1. orthorhombic BVO: r2SCAN E_f -2.1 eV atom⁻¹
2. Ba3MoN4 (barium molybdenum nitride) (Pbca): HSE06 E_f -0.9 eV atom⁻¹
3. AgMg2GaS4 (I-42m): r²SCAN+rVV10 E_f -1.1 eV atom⁻¹
4. AgSb2As (P4mm): r2SCAN E_f 0.1 eV atom⁻¹
5. YCu2Ga3 intermetallic (P6/mmm): r²SCAN+rVV10 E_f -0.4 eV atom⁻¹
6. BaTe4O9 (C2/c): HSE06 E_f -1.3 eV atom⁻¹
7. ErCuW2O8 (erbium copper tungsten oxide) (P-1): HSE06 E_f -2.3 eV atom⁻¹
8. gallium(II) sulfide (R-3m): r²SCAN+rVV10 E_f -0.8 eV atom⁻¹; vs measured: GaS (P63/mmc): formation enthalpy = -210 kJ/mol (298 K)